tetragonal V₂Pd₃ [I4/mmm, no. 139], uniaxial strain ∥ [110]: +3% / MEAM (force field) / energy difference ΔE with respect to the unstrained lattice: 4.169 meV/atom / uniaxial stress σ (positive in tension): 3.080 GPa
triclinic Ir₄Pt₆Ni₂CuAu₃ [P1, no. 1], pressurized to 3 GPa / HSE06 / atomic volume: 14.4 Å^3/atom
monoclinic Sn₅Se₂I₆ [C2/m, no. 12], constrained to the Pb₅Se₂I₆ lattice / r2SCAN+rVV10 / electron effective mass: 0.43 m₀
tetragonal U₂PN₂ [I4/mmm, no. 139] / BEEF-vdW / electronic DOS in a window of about ±0.2 eV centered on the Fermi energy: 1.484 states/eV per atom / spin polarization around the Fermi energy: 99.25 % / largest atomic spin magnetic moment: 1.597 Bohr magnetons; vs expt.: U2PN2 (P-3m1): ordered moment 1.7 μB (for U, at 4 K, by neutron diffraction)
Sr2Ti2P2OF2 [I4/mmm] / r2SCAN+rVV10 / atomic volume: 16.8 Å^3/atom
trigonal Li₂SnF₆ (lithium hexafluorostannate) [P321, no. 150], biaxially strained by +2% in the (10-10) plane / HSE06 (remark: doubtful: this method may have relaxed the cell to another structure than the given one) / calculated minimum vertical band gap: 7.895 eV / hole effective mass mh* harmonically averaged over directions: 5.592 m₀ / energy difference ΔE with respect to the unstrained lattice: -0.001 meV/atom / direction-averaged in-plane stress σip (positive for tension): -1.301 GPa
Ca8Ni3Pt [Pm] / PET-OMat-S (machine-learned potential) / K0: 25 GPa
tetragonal Ba₂CoNaN [P4/mmm, no. 123] / HSE06 / K0: 45 GPa
monoclinic Rb₂MgZn₂S₄ [C2/m, no. 12] / revM11 / calculated electronic band gap: 8.58 eV
orthorhombic C₄H₆Se₂ [Fdd2, no. 43] / rVV10 / electron effective mass: 1.10 m₀
monoclinic Hg₄SSeTe₂ [C2/m, no. 12] / r2SCAN / average Hg-site bond length (6 nearest neighbors): 2.942 Å
tetragonal UCu₂Ge₂ [I4/mmm, no. 139] / r2SCAN / atomic volume: 17.1 Å^3/atom
cubic Na₉NTe₃ [Pm-3m, no. 221] / PET-MAD-S 1.6 (machine-learned potential) (remark: without LO-TO splitting) / ω_max(Γ): 289 cm⁻¹
Zr4GaB [P4/mcc], at 2.5 GPa / optPBE-vdW / atomic volume: 18.2 Å^3/atom
trigonal Ba₂MnO₃ [P-3m1, no. 164] / PBEsol / atomic volume: 17.0 Å^3/atom; vs expt.: Ba2MnO3 (Cc): volume 17.88 Å³/atom (diffraction)
trigonal MgGeIn₂O₅ [P3m1, no. 156] / LDA / atomic volume: 12.1 Å^3/atom
tetragonal PtFe₆Ni₇ [P4/mmm, no. 123] / PBEsol / atomic volume: 11.2 Å^3/atom
tetragonal V₄MnRu [P4/mmm, no. 123], [100], [001] shear strain component = +3% / mTASK / electronic DOS in a window of about ±0.2 eV centered on the Fermi energy: 0.535 states/eV per atom
rhombohedral Sc₂MnVO₆ [R3, no. 146] / PBEsol+DMFT / largest paramagnetic-state d-shell local moment at long times: 4.734 Bohr magnetons / largest instantaneous d-shell magnetic moment: 4.763 Bohr magnetons
orthorhombic GaGdO₃ [Cmcm, no. 63] / r2SCAN+SOC / net magnetic moment μ: 1.40 μB per atom
orthorhombic HfTa₂C [Amm2, no. 38] / r2SCAN / D_calc: 14.46 g/cm3 / average nearest-neighbor distance ⟨dNN⟩: 2.186 Å
trigonal Cd₂Sn₄Se₅Te [P3m1, no. 156] / r2SCAN / calculated electronic band gap: 0.00 eV
tetragonal Rh₅Co [P4/mmm, no. 123] / AM05 / electronic DOS in a window of about ±0.4 eV centered on the Fermi energy: 1.406 states/eV per atom / largest atomic spin magnetic moment: 1.561 Bohr magnetons
monoclinic PbCdSn₂Te₄ [P2/m, no. 10] / PBEsol / K0: 48 GPa
orthorhombic Pd₃Te₂ [Cmcm, no. 63] / rSCAN / electronic DOS in a window of about ±0.2 eV centered on the Fermi energy: 0.559 states/eV per atom
trigonal Ce₂HfO₆ [P-3m1, no. 164] / LDA (remark: doubtful) / electron effective mass: 3.97 m₀
rhombohedral Sr₃Ta₂O₈ [R-3m, no. 166], uniaxial strain ∥ [1-100]: -1% / HSE06@PBE (remark: doubtful: the cells may differ in a second way, such as a distortion that only some of them made, so their differences needn't come from the stated change) / calculated minimum vertical band gap: 5.747 eV
pyrochlore Lu₂V₂O₇ [Fd-3m, no. 227], non-spin-polarized / r2SCAN-L / calculated electronic band gap: 0.00 eV
tetragonal Fe₂Co₂Al₃Si [P4/mmm, no. 123] / PBEsol / spin polarization around the Fermi energy: -30.93 % / largest atomic spin magnetic moment: 0.431 Bohr magnetons
orthorhombic Al₂InAs₃ [Cmc2₁, no. 36], uniaxial strain ∥ [001]: +1.5% / HSE06 / longest center-to-vertex distance in the In coordination polyhedron: 2.657 Å / avg. transverse strain εT: -0.286 %
Cd5OTe4 [I-4m2], at 2 GPa / PBEsol / electron effective mass: 0.05 m₀
orthorhombic Sn₄Se₃Te [Cmmm, no. 65] / r2SCAN / length of lattice vector a: 8.636 Å / length of lattice vector b: 12.21 Å / unit-cell edge length c: 4.318 Å / D_calc: 6.121 g/cm3 / average nearest-neighbor distance ⟨dNN⟩: 3.021 Å / shortest bond length from Se to its first coordination sphere: 2.987 Å